First-principles data

In experiments on undoped NiScSb (F-43m), the band gap is 0.38 eV (Arrhenius fit of resistivity). When a neutral Sb vacancy defect in half-Heusler NiScSb (simulation box of 48 atoms) is calculated with GGA-PBEsol, the computed maximum bandgap in the neighbourhood of the Fermi energy is 0.261 eV and the computed highest occupied to lowest unoccupied eigenvalue gap is 0.000 eV. When the Na₅Cl₃Br₂(100) surface (C2/m, #12) (t_film = 9.1 Å) is calculated with HSE06@PBE, the computed min. direct gap is 5.568 eV. We ran GGA-PBEsol on the (100) surface of Ga4AlBi5 (Imm2) (9.0 Å film) and found that its VBM depth below vacuum is 4.1 eV. When the (100) surface of Cu2ZnPbS4 (I-4) (13.9 Å film) is calculated with r²SCAN, the work function φ is 5.6 eV. When the lacunar spinel Ta₄GaSe₈(001) surface (t_film = 5.2 Å) is calculated with r2SCAN+rVV10, the density of states within about 0.2 eV of the Fermi energy is 0.606 states/eV per atom. When tungsten molybdenum nitride (WMoN₂) (R3, #146) is calculated with GGA-PBEsol, the density of states within about 0.4 eV of the Fermi energy is 0.449 states/eV per atom. When a Zn-for-Al substitution in AlGa₃P₂As₂ (P1, #1) (1 of 4 replaced) is calculated with r²SCAN, the unit-cell parameter a is 3.931 Å, the b is 6.809 Å, the lattice parameter c is 6.799 Å, the average bond length at the dopant site (4 nearest neighbors) is 2.384 Å and the volume change per atom is -0.290 %. We ran WC on tantalum niobium antimonide (TaNb₂Sb) (Ama2, #40) (remark: doubtful: it includes the strain energy of another functional's geometry) and found that its alloy formation enthalpy from the Pm3̄n parent compounds Nb₃Sb and Ta₃Sb is 0.126 meV/atom. When a (0001) slab of geikielite (TiMgO₃) (R3̄, #148) (t_film = 18.5 Å) is calculated with HSEsol, the electron affinity χ is 1.6 eV. We ran GGA-PBEsol on a Mn-for-Cu substitution in CuAl intermetallic (R3̄m, #166) (1 of 16 replaced) and found that its density of states within about 0.4 eV of the Fermi energy is 0.361 states/eV per atom, its spin polarization P close to the Fermi level is -4.01 %, its cell spin magnetic moment is 2.763 μ_B and its max. atomic spin moment m_s is 2.586 μ_B. We ran PBE+D3 on the (010) surface of MgZn3O4 (Amm2) (7.9 Å film) and found that its VBM depth below vacuum is 5.9 eV. When ZnNiAs₂Te₂ (Pmn2₁, #31) is calculated with GGA-PBEsol, the unit-cell parameter a is 4.357 Å, the b is 12.42 Å, the lattice parameter c is 5.420 Å, the D_calc is 5.992 g/cm³, the avg. NN distance r_NN is 2.392 Å and the minimum atomic pair distance r_min is 2.202 Å. When a thin film exposing the (001) face of Ta (thickness ~10 Å, Au replacing the outermost Ta atoms) is calculated with GGA-PBE, the avg. NN distance r_NN is 2.843 Å, the thickness t measured between outermost atomic centres is 8.076 Å and the separation between a replacement atom and the closest atom in the rest of the thin film is 2.835 Å. We ran DFT-LDA on the (11-20) surface of TlInS2-II (R-3m) (3.8 Å film) and found that its VBM depth below vacuum is 5.9 eV. When a W-for-Nb substitution in NbAu₃Se₃S (R3m, #160) (1 of 4 replaced) is calculated with RPBE (remark: doubtful: the moment doesn't fit the electron count, so bands are partly filled on this k-mesh), the computed maximum bandgap in the neighbourhood of the Fermi energy is 0.470 eV and the computed highest occupied to lowest unoccupied eigenvalue gap is 0.000 eV. When SnTiS₃Se (P3m1, #156) is calculated with PBE+D3(BJ), the unit-cell parameter a is 3.555 Å and the lattice parameter c is 11.68 Å.